{"compound": "Sr12Al14O33", "space_group": "I-4", "system": "(100) surface", "method": "r2SCAN+rVV10", "valence band maximum below the vacuum level [eV]": 4.9}
{"compound": "Ca₂SnO₄ (dicalcium stannate)", "space_group": "Pbam", "system": "(111) surface plane", "method": "r²SCAN", "valence band maximum below the vacuum level [eV]": 5.0}
{"compound": "KTaO(P2O7)", "space_group": "P21/c", "system": "(001) surface", "method": "r²SCAN", "valence band maximum below the vacuum level [eV]": 7.5}
{"compound": "3R-CuLaO₂ (011̄2) surface", "method": "r²SCAN", "valence band maximum below the vacuum level [eV]": 4.1}
{"compound": "InBa₃As₃ (100) surface", "space_group": "Pnma", "method": "r2SCAN+rVV10", "valence band maximum below the vacuum level [eV]": 2.8}
{"compound": "chalcopyrite-type zinc tin diphosphide (110) surface", "method": "r2SCAN+rVV10", "valence band maximum below the vacuum level [eV]": 5.4, "measured": "ZnSnP2 (I-42d): ionisation energy = 5.2 eV"}
{"compound": "LaI₂Br (010) surface", "space_group": "Cmcm", "method": "r2SCAN+rVV10", "valence band maximum below the vacuum level [eV]": 6.5}
{"compound": "distorted antiperovskite Ca₃AsN (100) surface", "method": "r2SCAN+rVV10", "valence band maximum below the vacuum level [eV]": 2.1}
{"compound": "Dy₂SrO₄ (001) surface", "space_group": "Pnma", "method": "r²SCAN", "remark": "4f levels left out", "valence band maximum below the vacuum level [eV]": 5.4}
{"compound": "TaLi₅O₅ (010) surface", "space_group": "C2/m", "method": "r²SCAN", "valence band maximum below the vacuum level [eV]": 5.7}
{"compound": "Cd₄Te₃S (112̄0) surface", "space_group": "R3m", "method": "r²SCAN", "valence band maximum below the vacuum level [eV]": 5.6}
{"compound": "AgNaO (110) surface", "space_group": "I4/mmm", "method": "r²SCAN", "valence band maximum below the vacuum level [eV]": 4.0}
{"compound": "LaGeS3", "space_group": "P21/c", "system": "(10-2) surface", "method": "r²SCAN", "valence band maximum below the vacuum level [eV]": 5.5}
{"compound": "USe₂Br₂ (001) surface", "space_group": "P1̄", "method": "r2SCAN+rVV10", "valence band maximum below the vacuum level [eV]": 5.8}
{"compound": "CsSrSiO3(OH)", "space_group": "P21", "system": "(10-1) surface", "method": "r²SCAN", "valence band maximum below the vacuum level [eV]": 3.9}
{"compound": "Na3TeF", "space_group": "Pm-3m", "system": "(110) surface", "method": "r²SCAN", "valence band maximum below the vacuum level [eV]": 3.2}
{"compound": "KNbO₈P₂ (001) surface", "space_group": "P2₁/c", "method": "r²SCAN", "valence band maximum below the vacuum level [eV]": 7.4}
{"compound": "CdLi₂GeS₄ (010) surface", "space_group": "Pmn2₁", "method": "r2SCAN+rVV10", "valence band maximum below the vacuum level [eV]": 6.3}
{"compound": "chalcopyrite AgInS2", "space_group": "I-42d", "system": "(110) surface", "method": "r2SCAN+rVV10", "valence band maximum below the vacuum level [eV]": 6.1}
{"compound": "BeHg₃Te₄ (001) surface", "space_group": "I4̄2m", "method": "r2SCAN+rVV10", "valence band maximum below the vacuum level [eV]": 5.1}
{"compound": "orthorhombic ZnGeN2", "space_group": "Pna21", "system": "(100) surface", "method": "r²SCAN", "valence band maximum below the vacuum level [eV]": 5.6}
{"compound": "InNaTe₂ (100) surface", "space_group": "I4/mcm", "method": "r2SCAN+rVV10", "valence band maximum below the vacuum level [eV]": 5.8}
{"compound": "BeCdSe₂ (102) surface", "space_group": "I4̄2d", "method": "r2SCAN+rVV10", "valence band maximum below the vacuum level [eV]": 6.1}
{"compound": "cubic antiperovskite BiSr₃N (110) surface", "method": "r2SCAN+rVV10", "valence band maximum below the vacuum level [eV]": 1.9}
{"compound": "Ag₃AsSe₄ (010) surface", "space_group": "Pmn2₁", "method": "r²SCAN", "valence band maximum below the vacuum level [eV]": 5.3}
{"compound": "petedunnite (ZnCaSi₂O₆)", "system": "(110) surface plane", "method": "r²SCAN", "valence band maximum below the vacuum level [eV]": 7.5}
{"compound": "Bi2SnTe4", "space_group": "R-3m", "system": "(0001) surface", "method": "r2SCAN+rVV10", "valence band maximum below the vacuum level [eV]": 5.2}
{"compound": "NiNd₂BaO₅ (010) surface", "space_group": "Immm", "method": "r2SCAN+U", "remark": "4f levels left out", "valence band maximum below the vacuum level [eV]": 5.4}
{"compound": "GeTe (germanium(II) telluride)", "space_group": "Pnma", "system": "(100) surface plane", "method": "r2SCAN+D4", "valence band maximum below the vacuum level [eV]": 4.5}
{"compound": "Ga4Te3", "space_group": "Pnnm", "system": "(010) surface", "method": "r2SCAN+rVV10", "valence band maximum below the vacuum level [eV]": 4.8}
{"compound": "Zn2SiO4", "space_group": "I-42d", "system": "(110) surface", "method": "r2SCAN+rVV10", "valence band maximum below the vacuum level [eV]": 7.7}
{"compound": "CaNa₂P₄O₁₂ (001) surface", "space_group": "P4/nbm", "method": "r²SCAN", "valence band maximum below the vacuum level [eV]": 6.3}